Computed values

Boltzmann equation in the hybrid HSE06 gives SnHfO4 (Cmmm) (temperature: 300) an average lattice thermal conductivity at 300 K from the Boltzmann transport equation (HSE06) of 33.72 W/(m·K), a smallest principal value of the lattice thermal conductivity tensor at 300 K (HSE06) of 25.5 W/(m·K), a ratio of largest to smallest principal lattice thermal conductivity at 300 K from the phonon Boltzmann equation at the HSE06 level of 1.88, a mean relative phonon linewidth at 300 K (BTE, HSE06) of 1.03 % and a relative coherence contribution to the lattice thermal conductivity at 300 K (BTE, HSE06) of 0.95 %.
PBEsol predicts that SnNb2Sc2C3 (P63/mmc) has a theoretical density of 6.40 g cm⁻³, a ΔE vs. competing phases of -43 meV/atom and a Fermi-level density of states of 0.23 per eV per atom.
strained cells' stresses (r²SCAN) gives In6S7 (P21/m) a longitudinal elastic stiffness given to AMSET of 74 GPa.
HSE06 predicts that In2ZnCo (P42/mnm) has a theoretical direct band gap of 0.51 eV.
Boltzmann equation in PET-MAD, on a structure that the potential relaxed and DFT didn't predicts that BeCu2SiSe4 (I-4) (temperature: 300) has a κ_C/(κ_P + κ_C) at 300 K (phonon BTE, ML potential) of 1.98 %, a Γ_4ph/Γ_total of heat-carrying modes (300 K, BTE, ML potential) of 14.5 %, a phonon MFP at 50% of cumulative κ_L at 300 K from the Boltzmann transport equation with an MLIP of 115.0 nm, a BTE-calculated a-axis lattice thermal conductivity κ_L at T = 300 K using a machine learning potential (MLP) of 5.38 W/(m·K), a MLIP-based phonon thermal conductivity in the b direction at 300 K from Boltzmann transport theory of 5.38 W/(m·K) and a κ_ph ∥ c (300 K, BTE, ML potential) of 5.70 W/(m·K).
r²SCAN predicts that Al19Ga5Fe7 (Pm) has a bulk modulus B_0 of 134 GPa.
r²SCAN predicts that Ca2TaNbN4 (P2/m) has a mean atomic volume of 12 Å3/atom.
r²SCAN, Reuss's bound at 300 K predicts that Be15Pd2Li (P-6m2) has a r2SCAN-calculated K_Reuss at 300 K of 118.4 GPa.
r²SCAN+U predicts that NiV2O6 (R3) has a theoretical density of 4.43 g cm⁻³.
Boltzmann equation in r²SCAN gives orthorhombic BaSi2 (temperature: 300) an average κ_L (r2SCAN, 300 K) of 1.45 W/(m·K), a lattice thermal conductivity along the least conductive direction at 300 K (BTE, r2SCAN) of 1.31 W/(m·K), a r2SCAN Boltzmann-transport lattice thermal conductivity anisotropy (highest/lowest direction) at 300 K of 1.22, a mean fractional phonon linewidth at T = 300 K from r²SCAN Boltzmann transport calculations of 2.32 % and a relative coherence contribution to the lattice thermal conductivity at 300 K (BTE, r2SCAN) of 6.70 %. Experimentally, BaSi2 (Pnma) has a thermal conductivity of 1.6 W/(m K) (polycrystal, 295 K).
r²SCAN gives the (111) surface of Heusler GaTaRu2 (Fm-3m) an E_surf of 3.2 J/m2.
r²SCAN predicts that NaRaH3 (Imma) has a mean atomic volume of 16 Å3/atom.